crystal & space group & case & theory & remark & result & measured \\
\hline
KGaTe2 & I-42d & (102) surface & r2SCAN+rVV10 & - & γ$_{surf}$ 0.36 J m-2 & - \\
Ba$_{4}$Bi$_{3}$ & I$\bar{4}$3d, cubic & - & HSE06 hybrid DFT & - & theoretical energy gap 0.00 eV & - \\
AsIn$_{2}$P(112) surface & P$\bar{4}$m2, tetragonal & - & r2SCAN meta-GGA & on (112), next to In and P & r2SCAN H$_{2}$* dissociation barrier 0.89 eV; r2SCAN activation energy for H$_{2}$ dissociation from the gas phase 0.843 eV; energy of dissociatively adsorbed H$_{2}$ with adjacent fragments, using the r²SCAN functional -0.26 eV; DFT-r2SCAN transition-state energy for bond cleavage in H$_{2}$ 0.84 eV & - \\
Ni2ScSbO6 & R3 & - & r2SCAN+U+rVV10 & - & mass density 5.85 g/cm3; energy above the lowest-energy combination of other phases 3 meV per atom & - \\
Co$_{3}$Ga$_{2}$Mn$_{3}$ & Pmmm, orthorhombic & - & r2SCAN meta-GGA & - & mean formation energy of a set of vacancies 1.28 eV & - \\
AsPtSm & P6$_{3}$/mmc, hexagonal & - & r2SCAN meta-GGA & - & bulk modulus B$_{0}$ 120 GPa & - \\
8H-silicon carbide & P6$_{3}$mc, hexagonal & - & HSE06 hybrid DFT & - & theoretical energy gap 2.65 eV & band gap = 2.86 eV (8H, indirect, exciton gap) \\
La2Pt3Si & R-3m & (20-25) surface & r2SCAN meta-GGA & - & γ$_{surf}$ 0.86 J m-2 & - \\
B$_{4}$CrSm & Pbam, orthorhombic & - & HSE06 hybrid DFT & 4f levels left out & theoretical energy gap 0.00 eV & - \\
Na2CS3 & C2/c & - & HSE06 hybrid DFT & - & theoretical energy gap 2.25 eV & - \\
NiSc & Pm$\bar{3}$m, cubic & spin-restricted & r2SCAN meta-GGA & - & volume 15.6 Å³/atom & NiSc (Pm-3m): volume = 15.94 Å³/atom (diffraction) \\
Cu$_{8}$Ga$_{7}$O$_{16}$Rh & C2/m, monoclinic & - & r2SCANh & - & volume 10.9 Å³/atom & - \\